Simulation summary

AsGaSe2Te (space group R3m) was studied in LDA, where its formation energy equals -0.3 eV atom⁻¹.
Ta2W3Ge5Si5 (space group Cm) was studied in PBEsol, where its cell volume per atom equals 15 Å³ per atom.
Li2PTaO6 (space group R3) was studied in LDA (remark: doubtful), where its harmonic mean of the directional hole effective masses equals 3.485 m0.
Within HSE06, InAl₃O₆ (space group R3, rhombohedral) (in the GaAl₃O₆ lattice) is found to have a calculated direct band gap of 6.044 eV.
YCu₂PS₂ (space group I4/mmm, tetragonal) was studied in PBEsol, where its a equals 3.837 angstrom, its c-axis length equals 16.19 angstrom, its mass density equals 4.335 g/cm3 and its mean distance to the closest neighbouring atom equals 2.443 angstrom.
BePbF₄ (space group Pnma, orthorhombic) (under 2 GPa pressure) was studied in rev-vdW-DF2, where its a equals 8.547 angstrom, its unit cell dimension b equals 5.399 angstrom, its c-axis length equals 6.947 angstrom, its mass density equals 6.055 g/cm3, its mean distance to the closest neighbouring atom equals 1.688 angstrom and its minimum distance from Pb to its nearest neighbors equals 2.351 angstrom. When BePbF4 (Pnma) is measured, a = 8.435, b = 5.341, c = 6.875 Å (diffraction, on the paper's own axes).
Ru₂FeV (space group Fm-3m, cubic) was studied in r2SCAN, where its DOS near EF (about ±0.2 eV) equals 0.372 states/eV per atom, its average Fermi velocity equals 4.287 10⁵ m/s, its DOS spin polarization near EF equals -28.16 % and its largest on-site spin moment equals 3.301 μ_B.
Within PBEsol, RuFe₃C₄ (space group R3, rhombohedral) (under +2.25% shear between [11-20] and [1-100]) is found to have a mean distance to the closest neighbouring atom of 1.888 angstrom, a minimum distance from C to its nearest neighbors of 1.871 angstrom and a maximum distance from C to its first-shell neighbors of 2.023 angstrom.
Hf₃ZrN₂ (space group Amm2, orthorhombic) ((100) plane strained biaxially by -0.75%) was studied in SevenNet-l3i5 (machine-learned potential), where its strain-induced change in total energy equals 1.586 meV per atom and its mean in-plane stress (negative in compression) equals -2.147 GPa.
Within PBE, MoZrS4 (space group Cmmm) is found to have a formation energy of -1.0 eV atom⁻¹.
Within PET-OMat-S (machine-learned potential), chalcopyrite LiInSe₂ (space group I-42d, tetragonal) is found to have a cell volume per atom of 27 Å³ per atom.
Sc2BN3 (space group P-3m1) was studied in LDA, where its cell volume per atom equals 9 Å³ per atom.
w-BN (space group P63mc) (+2.4% uniaxial strain along [1-100], other dimensions held) was studied in HSE06@PBE, where its calculated bandgap energy equals 6.6 eV. In experiments on unstrained BN (phase not stated), the band gap is 6.4 eV (300 K, indirect).
Within LDA, Sn₂SbVO₆ (space group Pmm2, orthorhombic) (in the Sn₂SbNbO₆ lattice) is found to have a DOS near EF (about ±0.2 eV) of 0.307 states/eV per atom, a DOS spin polarization near EF of 57.19 % and a largest on-site spin moment of 0.512 μ_B.
MgMn₃S₄ (space group P-4m2, tetragonal) was studied in HSE06, where its magnetic moment equals 0.0 μB/atom.
Within PET-OMAD-S (machine-learned potential), SiGe₇ (space group P3m1, trigonal) (uniaxial [0001] strain of -1.5%) is found to have a cell volume per atom of 22 Å³ per atom.
Within PBE, Mg₃In₃Si₂ (space group Pm, monoclinic) ((001) plane strained biaxially by -2.4%) is found to have a DOS near EF (about ±0.2 eV) of 0.344 states/eV per atom, a strain-induced change in total energy of 6.606 meV per atom and a mean in-plane stress (negative in compression) of -1.981 GPa.
Cs₂NaAgF₆ (space group Fm-3m, cubic) was studied in PET-MAD-S 1.6 (machine-learned potential), where its formation energy equals -2.3 eV atom⁻¹.
Within PBE+D3(BJ), 2H-SnS2 (space group P-3m1) is found to have an a of 3.667 angstrom, a c-axis length of 5.798 angstrom, a mass density of 4.496 g/cm3 and a mean distance to the closest neighbouring atom of 2.582 angstrom. Experiment gives it a = 3.646, c = 5.88 Å (CdI2 type) and a density of 4.5 g/cm³ (288 to 298 K).
ScMnB₂ (space group P6₃/mmc, hexagonal) was studied in PBE, where its formation energy equals -0.4 eV atom⁻¹.
Sn₆SiO₈ (space group P6₃mc, hexagonal) (uniaxial [0001] strain of -0.5%) was studied in PBE, where its cell volume per atom equals 19 Å³ per atom. As measured, unstrained Sn6SiO8 (P63mc) has a volume of 18.77 Å³/atom (diffraction).
Within PBE+D3(BJ), Se (space group P3₁21, trigonal) (under biaxial strain of +4.5% in the (0001) plane, other dimensions fixed) is found to have a calculated direct band gap of 0.756 eV. When unstrained Se (P3221) is measured, the smallest direct gap is 1.95 eV (at an unstated temperature).
MoWSe4 (space group P-6m2) was studied in PET-OMat-S (machine-learned potential) (remark: doubtful: it includes the strain energy of another functional's geometry), where its formation energy equals -0.6 eV atom⁻¹.
Within LDA, cubic ZnSe (remark: doubtful) is found to have an average ε∞ of 7.525 and an isotropically averaged refractive index n(λ → ∞) of 2.743. In the lab, ZnSe (F-43m) shows an electronic permittivity of 5.9 and a refractive index of 2.6 (cubic, single crystal, at 633 nm).